formula  symmetry  expt.  method  result
Ga2ZnPo4  Ama2  -  DFT (PBEsol)  density ρ 7.632 g cm⁻³; ⟨d_NN⟩ 2.720 Å; unit cell dimension a 8.655 Å; unit-cell parameter b 8.611 Å; length of lattice vector c 12.15 Å
PdNiSrGeSi  Pma2  -  DFT (r2SCAN)  density ρ 6.571 g cm⁻³; ⟨d_NN⟩ 2.565 Å; unit cell dimension a 5.982 Å; unit-cell parameter b 9.803 Å; length of lattice vector c 6.092 Å; average distance from the Ge site to its 7 nearest neighbors 2.674 Å
V2MgO6  C2/m  a = 9.296, b = 3.5, c = 6.741 Å (monoclinic brannerite-type, powder XRD, on the paper's own axes)  DFT (PBEsol)  density ρ 3.118 g cm⁻³; ⟨d_NN⟩ 1.737 Å; unit cell dimension a 9.866 Å; unit-cell parameter b 3.463 Å; length of lattice vector c 6.998 Å; conventional unit cell angle β 98.18 deg
Au2HgSiSeTe3  P1  -  DFT (PBEsol)  density ρ 7.862 g cm⁻³; ⟨d_NN⟩ 2.535 Å; unit cell dimension a 7.019 Å; unit-cell parameter b 7.163 Å; length of lattice vector c 9.295 Å; average distance from the Au site to the atoms in its nearest-neighbour shell 2.753 Å